First-principles data

Q: What does r²SCAN give for In₂S₂Te (I4₁md)?
A: The hole conductivity effective mass (directional harmonic mean) is 2.206 m_0.

Task: estimate the DFT-LDA result for epsilon-InSe (uniaxial [112̄0] strain of +1%).
Answer: minimum optical phonon frequency ω_min at the Γ point (imaginary modes negative) 18.07 cm⁻¹

Q: What does r²SCAN give for Hg₂Cd₃S₂Te₃ (Imm2)?
A: The cell volume per atom is 31.2 Å^3/atom.

When HgF (I4/mmm) at ambient pressure is measured, the volume is 18.25 Å³/atom (diffraction).
Task: estimate the LDA+SOC result for HgF (I4/mmm) (at 4 GPa).
Answer: cell volume per atom 15.8 Å^3/atom

Q: What does r2SCAN+rVV10 give for Pt₂S₂SeTe (P3m1)?
A: The lattice parameter a is 3.711 angstrom, the c lattice constant is 10.60 angstrom, the crystallographic density D_x is 8.685 g/cm^3 and the nearest-neighbor distance averaged over all atoms is 2.485 angstrom.

Q: What does PET-OMat-S (machine-learned potential) give for Ba₂InPO₆ (Fm3̄m) (+0.75% biaxial strain parallel to (001)) (remark: without LO-TO splitting)?
A: The maximum zone-center phonon frequency (no LO-TO splitting) is 678 cm⁻¹.

Q: What does r²SCAN give for Zn₂STe (P3m1) (uniaxial [112̄0] strain of +2%)?
A: The strain energy per atom is 2.207 meV atom⁻¹ and the σ (uniaxial, tension positive) is 1.456 GPa.

Q: What does HISS give for L21 ScCu₂Ga?
A: The density of electronic states g(E) within roughly 0.2 eV on either side of the Fermi level is 0.235 states/eV per atom and the ⟨v_F⟩ is 8.126 10⁵ m/s.

Task: estimate the HSE result for Zr2TaNbGe2 (P-4m2) (remark: without LO-TO splitting).
Answer: maximum zone-center phonon frequency (no LO-TO splitting) 278 cm⁻¹

Task: estimate the r²SCAN result for BaRhGe₃ (I4mm).
Answer: phonon contribution to the basal-plane electrical resistivity at room temperature 30.27 μΩ-cm, ρ_ph(300 K) along c 25.10 μΩ-cm, electron-phonon mass enhancement parameter λ 0.415 and mean free path of electrons at room temperature 8.177 nm

As measured, CdSe (P63mc) at ambient pressure has a volume of 28.05 Å³/atom (diffraction).
Task: estimate the r²SCAN result for CdSe (Fm3̄m) (under an applied pressure of 0.5 GPa).
Answer: cell volume per atom 22.9 Å^3/atom

Task: estimate the r2SCAN+SOC result for CrCoNi2 (P4/mmm).
Answer: density of electronic states g(E) within roughly 0.2 eV on either side of the Fermi level 0.997 states/eV per atom, highest spin magnetic moment among all atomic sites 2.294 μ_B and maximum magnitude of the site-projected orbital moment 0.051 μ_B